According to r²SCAN, CuBiO3 (space group R-3c, rhombohedral) (P = 6 GPa) has a calculated E_gap of 0.00 eV.
According to PBEsol+U, MgZnSSe (space group P3m1, trigonal) has a calculated E_gap of 1.66 eV.
According to GFN1-xTB (tight binding), Ge9Si (space group R3m, rhombohedral) (applied [1-100]–[0001] shear of +1.5%) (remark: doubtful: the gap is so narrow that the bands may be crossed or inverted) has a calculated E_gap of 0.06 eV.
At the optB88-vdW level, LaLuAl2O6 (space group P4/mmm, tetragonal) (keeping the LaFeAl2O6 lattice) shows a calculated E_gap of 3.24 eV.
At the GW (G0W0 from PBEsol) level, Mg2AsI (space group R3m, rhombohedral) (+3% [11-20] uniaxial strain, lateral dimensions fixed) shows a calculated E_gap of 1.46 eV.
According to PBEsol, RbScH4 (space group I-4m2, tetragonal) has a calculated E_gap of 0.47 eV.
According to HSE06@PBE, W2MoO9 (space group Cmmm) (+2.25% biaxial strain in the (001) plane, other dimensions held) has a calculated E_gap of 1.80 eV.
Measurements on ScN (Fm-3m) find a band gap of 0.9 eV. At the revPBE level, h-ScN shows a calculated E_gap of 0.49 eV.
According to WC, ZnSnN2 (space group R-3m, rhombohedral) has a calculated E_gap of 0.40 eV.
According to HSE06+D3(BJ), a nanosheet of As2Se3 has a calculated E_gap of 1.28 eV.
According to PBE, RbLaMn4As4 (space group C2/m, monoclinic) has a calculated E_gap of 0.00 eV.
As measured, unstrained TiO2 (phase not stated) has a band gap of 3.22 eV. At the PBE level, TiO2 (space group Fd-3m, cubic) ((001)-plane biaxial strain: -1.5%) shows a calculated E_gap of 3.23 eV.
At the HSE06@PBE level, K4PbO4 (space group P-1, triclinic) (P = 1.5 GPa) shows a calculated E_gap of 3.33 eV.
At the LDA level, Ni3AgCu2Bi2 (space group Pmm2, orthorhombic) shows a calculated E_gap of 0.00 eV.
According to PBE, Al3P2As (space group P3m1) (-1% uniaxial strain along [0001]) has a calculated E_gap of 1.54 eV.
At the PBE level, YLuAl2O6 (space group P-3m1, trigonal) shows a calculated E_gap of 3.62 eV.
At the r²SCANh level, SnBe4SSe4 (space group Imm2, orthorhombic) shows a calculated E_gap of 0.74 eV.
Experiment gives TaO2 (P42/mnm) a band gap of 0.3 eV (film, spectroscopic ellipsometry). According to PBE, rutile TaO2 (biaxially strained by +1% in the (001) plane, cell otherwise fixed) has a calculated E_gap of 0.00 eV.
At the PBEsol level, antifluorite Na2O shows a calculated E_gap of 1.85 eV.
At the HSE06@PBE level, Sr2HfZrO6 (space group P21/c, monoclinic) ((001)-plane biaxial strain: +0.8%) shows a calculated E_gap of 5.71 eV.
Experimentally, C (Fd-3m) has a band gap of 5.47 eV (diamond II). At the HSE06 level, cubic diamond (C) shows a calculated E_gap of 5.31 eV.
According to LDA, InPbS (space group R-3m, rhombohedral) (P = 1 GPa) has a calculated E_gap of 0.00 eV.
Experimentally, GaSe (P63/mmc) has a band gap of 2.0 eV. According to PBE+D3(BJ), beta-GaSe (space group P63/mmc) has a calculated E_gap of 0.85 eV.
According to HSE06, HgZnSSe (space group P3m1, trigonal) ((0001)-plane biaxial strain: +0.8%) has a calculated E_gap of 0.84 eV.
According to PBEsol, NbVO4 (space group I-4m2, tetragonal) (P = 5 GPa) has a calculated E_gap of 0.00 eV.
According to HSE06@PBE, a nanosheet of WMo3O12 has a calculated E_gap of 2.93 eV.
As measured, unstrained LaGa2 (P6/mmm) has a band gap of 0 eV (a metal, no gap). According to r²SCAN, LaGa2 (space group P6/mmm) (+0.5% biaxial strain in the (0001) plane) has a calculated E_gap of 0.00 eV.
At the PBE level, PrLiOS (space group P4/nmm) shows a calculated E_gap of 0.00 eV.
According to PBE, Sr2AlTaO6 (space group P4/mmm, tetragonal) (P = 4 GPa) has a calculated E_gap of 1.05 eV.
At the WC level, Ce2AuO4 (space group I4/mmm, tetragonal) shows a calculated E_gap of 0.00 eV.
According to revPBE, MoZrN2 (space group P4/mmm, tetragonal) (keeping the HfZrN2 lattice) has a calculated E_gap of 0.00 eV.
At the PBEsol level, FeGeSi (space group Ima2, orthorhombic) (ferromagnetic (110) planes stacked antiferromagnetically) shows a calculated E_gap of 0.00 eV.